Simulation summary

According to DFT (PBEsol), TaWC₂ in #227 (remark: doubtful) has an electronic DOS in a window of about ±0.4 eV centered on the Fermi energy of 0.403 states/eV per atom. According to PET-MAD-S 1.6 (machine-learned potential), NaAgBr₂ in #123 (remark: without LO-TO splitting) has a highest-frequency Γ mode without LO–TO splitting of 176 1/cm. According to DFT (PBEsol), Sr₂HfNbO₆ in #123 has a ρ of 6.744 g/cc, a mean nearest-neighbour distance of 2.190 Å, a lattice parameter a of 4.053 Å, a c-axis lattice parameter of 8.133 Å and a mean distance between the niobium site and the 6 closest atoms of 2.021 Å. According to MACE-MPA-0 (machine-learned potential), WTiV₂O₈ in #10 (+3% strain along [001], no Poisson relaxation) has a strain energy per atom of 6.732 meV/atom and a σ (uniaxial, tension positive) of 6.261 GPa. According to hybrid DFT (HSE06), rutile titania in #136 (-0.75% biaxial strain parallel to (100)) has a theoretical Eg (direct) of 3.366 eV. As measured, unstrained TiO2 (rutile, P42/mnm) has a smallest direct gap of 3.2 eV. According to SevenNet-0 (machine-learned potential), cubic cesium lead trichloride in #221 has a heat of formation of -1.61 eV per atom. According to PET-OMAD-S (machine-learned potential), Zr₂WMoN₄ in #8 (-1% biaxial strain parallel to (001)) has a strain energy per atom of 4.011 meV/atom and an average in-plane stress (tensile positive) of -5.870 GPa. According to DFT (PBE), BaSnN₃ in #221 (at p = 1.5 GPa) has a lattice parameter a of 4.275 Å, a ρ of 6.335 g/cc, a mean nearest-neighbour distance of 2.315 Å, a d_min(N–first shell) of 2.138 Å, a longest N bond length in the first coordination shell of 2.138 Å and a volume change of -1.357 %. According to DFT (r2SCAN), elemental selenium in #152 (remark: doubtful: it relaxed to a cell whose proportions differ from the given one's by over 8%) has an atomic volume of 28.8 Å³ per atom. In the lab, Se (P3121) shows a volume of 27.10 Å³/atom (diffraction). According to PET-OMat-S (machine-learned potential), In₂GaAlSb₄ in #82 has a C44 of 28.95 GPa. According to PET-OMat-S (machine-learned potential), HfZrMo₂Si₂ in #26 has an atomic volume of 16.8 Å³ per atom. At the DFT (PBEsol) level, Sn₅Ge₆Si₃ in #160 (-1.5% (0001) biaxial strain, out-of-plane dimension fixed) shows a mean nearest-neighbour distance of 2.492 Å, a d_min(Sn–first shell) of 2.551 Å and a longest Sn bond length in the first coordination shell of 2.806 Å. At the MACE-MPA-0 (machine-learned potential) level, Hf₃Zr₄Pb in #25 shows an atomic volume of 23.1 Å³ per atom. According to DFT (LDA), neodymium copper oxide in #139 (+1.5% strain applied along the [001] axis) has a lattice parameter a of 3.846 Å, a c-axis lattice parameter of 11.78 Å, a ρ of 7.932 g/cc, a mean nearest-neighbour distance of 2.129 Å, a d_min(Cu–first shell) of 1.923 Å and a longest Cu bond length in the first coordination shell of 1.923 Å. When unstrained Nd2CuO4 (T', I4/mmm) is measured, a = 3.934 Å (single crystal). When unstrained Nd2CuO4 (tetragonal, I4/mmm) is measured, the density is 7.3 g/cm³. According to DFT (LDA), an ultrathin sheet of VNbSe₄ (lattice parameters set to VNbS₄ values) has a vacuum work function of 5.58 eV. At the PBE+D4+U level, CuTlO2 in P63/mmc (at 12 GPa) (remark: doubtful: it includes the strain energy of another functional's geometry) shows a H − H(P4/mmm) of 44.90 meV/atom.